{"compound": "tin monoxide", "space_group": "#130", "method": "r²SCAN+rVV10", "B_0 [GPa]": 22, "measured": "SnO (P4/nmm): bulk modulus = 35 GPa (powder, energy-dispersive X-ray diffraction under pressure)"}
{"compound": "Rh5KP3", "space_group": "#63", "method": "r2SCAN meta-GGA", "formation energy per atom [eV per atom]": -0.63}
{"compound": "Sc3BaO5", "space_group": "#63", "method": "r2SCAN meta-GGA", "modulus of rigidity (G) [GPa]": 80, "elastic modulus [GPa]": 204}
{"compound": "Ge3N4", "space_group": "P31c", "method": "HSE06 hybrid DFT", "theoretical smallest direct band-gap energy E_g,dir [eV]": 3.91, "theoretical band-gap energy (incl. SOC) [eV]": 3.86}